DFT results

As measured, GaN (P63mc) has a volume of 11.52 Å³/atom (diffraction).
Q: What does GGA-PBE give for gallium nitride (GaN) (space group P6$_3$/mmc)?
A: The volume is 11.7 Å³/atom.

Task: estimate the r²SCAN result for Hf$_6$NbC$_4$N$_3$ (space group R3m).
Answer: volume 12.0 Å³/atom

Task: estimate the vdW-DF-cx result for Co$_3$PO$_4$F$_3$ (space group R3).
Answer: volume 12.5 Å³/atom

As measured, LaScO3 (Pnma) has a volume of 13.31 Å³/atom (diffraction).
Task: estimate the MACE-MPA-0 (machine-learned potential) result for LaScO3 (space group P3m1).
Answer: volume 14.3 Å³/atom

Task: estimate the PET-OMat-S (machine-learned potential) result for ordered AlP$_{0.5}$Sb$_{0.5}$ (space group R3m).
Answer: volume 25.3 Å³/atom

Q: What does GGA-PBE give for GeSi$_5$C$_6$ (space group P3m1)?
A: The volume is 10.8 Å³/atom.

Experiment gives PbZrO3 (Pbam) a volume of 14.27 Å³/atom (100 K, diffraction).
Q: What does PET-OMAD-S (machine-learned potential) give for PbZrO3 (space group I4/m)?
A: The volume is 17.1 Å³/atom.

Q: What does GGA-PBEsol give for orthorhombic La-123 (biaxially strained by -2% in the (001) plane)?
A: The volume is 13.2 Å³/atom.

In experiments on unstrained CuInTe2 (I-42d), the volume is 29.33 Å³/atom (diffraction).
Task: estimate the GGA-PBEsol result for copper indium telluride (CuInTe$_2$) (space group R3m) (biaxially strained by +1.6% in the (0001) plane).
Answer: volume 30.0 Å³/atom

As measured, Sb (Fm-3m) has a volume of 24.49 Å³/atom (diffraction).
Task: estimate the PBE+D3(BJ) result for Sb (space group Fm-3m).
Answer: volume 26.0 Å³/atom

Q: What does GGA-PBE give for Pb$_3$ZrTi$_2$O$_9$ (space group P4mm) (biaxially strained by +0.75% in the (001) plane)?
A: The volume is 14.2 Å³/atom.

Q: What does GGA-PBEsol give for RuCo$_2$NiSi$_8$ (space group P4/mmm) (pressurized to 8 GPa)?
A: The volume is 12.7 Å³/atom.

Q: What does r²SCAN give for InGaSe3 (space group P63/mmc)?
A: The volume is 24.9 Å³/atom.

Q: What does PBE+D3(BJ) give for ordered MoS$_{0.5}$Se$_{1.5}$ (space group P$\bar{3}$m1) (biaxially strained by -1.5% in the (0001) plane)?
A: The volume is 18.6 Å³/atom.

Q: What does GFN1-xTB (tight binding) give for NbW$_6$ (space group Fmmm)?
A: The volume is 16.9 Å³/atom.

Q: What does r²SCAN give for CsRbMgSe2 (space group P-4m2)?
A: The volume is 35.5 Å³/atom.